LDA run on rhombohedral ReAg2Cl6 (R-3) (remark: not the ground state; doubtful: it includes the strain energy of another functional's geometry) finished: E_form = -0.6 eV per atom
SCAN run on cubic Sc3CdC (Pm-3m) finished: density of states within about 0.2 eV of the Fermi energy = 1.110 states/eV per atom
PBEsol+U run on monoclinic NaFeO2 (C2/m) finished: net spin moment = 0.0 μB per atom [measured: NaFeO2 (R-3m): saturation moment per atom 1.25 μB (in a saturating field, pulsed-field magnetization to 25 T)]
vdW-DF-cx run on tetragonal RuFe2Pd (P4/mmm) (remark: doubtful) finished: density of states within about 0.4 eV of the Fermi energy = 1.221 states/eV per atom, maximum spin magnetic moment on a single atom = 2.984 Bohr magnetons
PBE run on tetragonal SnIn2SiO6 (I4/m) finished: calculated band gap Eg = 0.0 eV
LDA run on PbZnNCl (P3m1), +3% biaxial strain in the (0001) plane finished: CBM effective mass = 0.42 m0
SCAN run on orthorhombic TiSi (Cmmm), +2% biaxial strain in (001), no Poisson relaxation finished: calculated band gap Eg = 0.0 eV [measured: unstrained TiSi (Pnma): band gap 0 eV (metallic, no gap)]
PET-MAD-S 1.6+D3(BJ) (machine-learned potential) run on trigonal Ga4TeSeS2 (P3m1) finished: K0 = 33 GPa
r2SCAN run on trigonal Sn4PtTe10 (P-3m1), under an applied pressure of 2 GPa finished: calculated band gap Eg = 0.0 eV
r²SCAN+D3(BJ) run on Ga2TeSe (P3m1) (remark: doubtful: it includes the strain energy of another functional's geometry) finished: E_form = -0.5 eV per atom
optB88-vdW run on trigonal WMoSe2Te2 (P3m1) finished: calculated band gap Eg = 0.7 eV
PBE run on cubic RbF (Fm-3m), lattice fixed to that of CsF finished: Voigt-Reuss-Hill Poisson ratio ν_VRH = 0.184, polycrystalline P-wave velocity = 2.408 km s⁻¹, transverse sound velocity vt of the polycrystalline aggregate = 1.498 km s⁻¹, Debye temperature (elastic) = 160.7 K [measured: unstrained RbF (NaCl structure, Fm-3m): Poisson's ratio 0.299 (polycrystal, 298 K, Voigt-Reuss-Hill average of single-crystal constants, from single-crystal elastic constants), Debye temperature 212 K (298 K, from elastic constants); unstrained RbF (rock salt, Fm-3m): longitudinal speed of sound 3.42 km/s (polycrystal), transverse speed of sound 1.82 km/s (polycrystal)]
r2SCAN run on monoclinic SiC (Cm) finished: a = 10.49 Å, b = 3.038 Å, c-axis length = 7.770 Å, D_calc = 3.083 g/cc, mean NN distance = 1.785 Å, angle between the a and c axes of the conventional cell = 119.3 degrees [measured: SiC (6H, P63mc): density 3.22 g/cm³ (ceramic, 298 K, hot-pressed SiC-N grade, minor sintering additives, about 0.6 wt% O)]
PBE+U run on EuCu2GeS4 (P3121) finished: a = 6.181 Å, c-axis length = 15.30 Å
PBEsol run on stephanite (Ag5SbS4) finished: mean atomic volume = 20 Å3/atom [measured: volume 20.80 Å³/atom (diffraction)]
mBJ run on Ga5PAs2Sb2 (Cm) finished: CBM effective mass = 0.07 m0
PET-OMat-S (machine-learned potential) run on monoclinic Ti2CrN3 (C2/m), under +1.5% shear between [010] and [001] finished: E_strained − E_unstrained = 0.687 meV/atom, τ_shear = 1.745 GPa
vdW-DF-cx run on hexagonal MoSSe (P-6m2) (remark: doubtful: it includes the strain energy of another functional's geometry) finished: E_form = -0.9 eV per atom
HSE06+D4 run on In4Al2P3Sb3 (Cm) finished: calculated band gap Eg = 0.8 eV
PBE+D3(BJ) run on Ga2AsN (P-4m2) finished: mean atomic volume = 17 Å3/atom
SevenNet-0 (machine-learned potential) run on CdTiO2S (P4/mmm) finished: mean atomic volume = 15 Å3/atom
rigid-ion Morse (force field) run on orthorhombic ZrGe3O8 (Cmmm) finished: mean atomic volume = 10 Å3/atom
r²SCAN+D3(BJ) run on orthorhombic Ta2NbPO10 (Amm2) (remark: doubtful: it includes the strain energy of another functional's geometry) finished: E_form = -2.7 eV per atom
rev-vdW-DF2 run on trigonal Ti2Mo2SeTe7 (P3m1), (0001) in-plane biaxial strain of -1.6% finished: a = 3.550 Å, c-axis length = 27.81 Å, D_calc = 6.892 g/cc, mean NN distance = 2.716 Å, minimum first-shell coordination distance d_min of Mo = 2.736 Å, longest center-to-vertex distance in the Mo coordination polyhedron = 2.741 Å